Calculated properties

Crystal  Symmetry  Theory  Heat of formation [eV atom⁻¹]  observed
V₂SiO₄  Imma  r2SCAN  -2.62  -
RbCuSc2O4  P-6m2  HSE06  -2.65  -
ScNiCu  I4mm  r2SCAN  -0.26  -
LaAl₃  Cmcm  r2SCAN  -0.47  LaAl3 (P63/mmc): formation enthalpy = -176 kJ/mol (powder, direct calorimetry)
Lu₃Ni₇B₂  P6₃/mmc  r2SCAN  -0.54  -
Rb₂(NO₂)Br  Amm2  HSE06+D3  -1.30  -
RbYHf2O6  P-31m  r²SCAN+rVV10  -3.40  -
SnV2Br6  P2/m  r²SCAN+rVV10  -1.05  -
RhIrSnTe  Pmn2₁  r²SCAN+rVV10  -0.26  -
Gd₂Bi₄O₉  I4/m  r2SCAN  -2.10  -
Zn7PdSb16F64  C2/m  rev-vdW-DF2  -2.32  -
BaAgTeF  R-3m  r²SCAN+rVV10  -2.09  -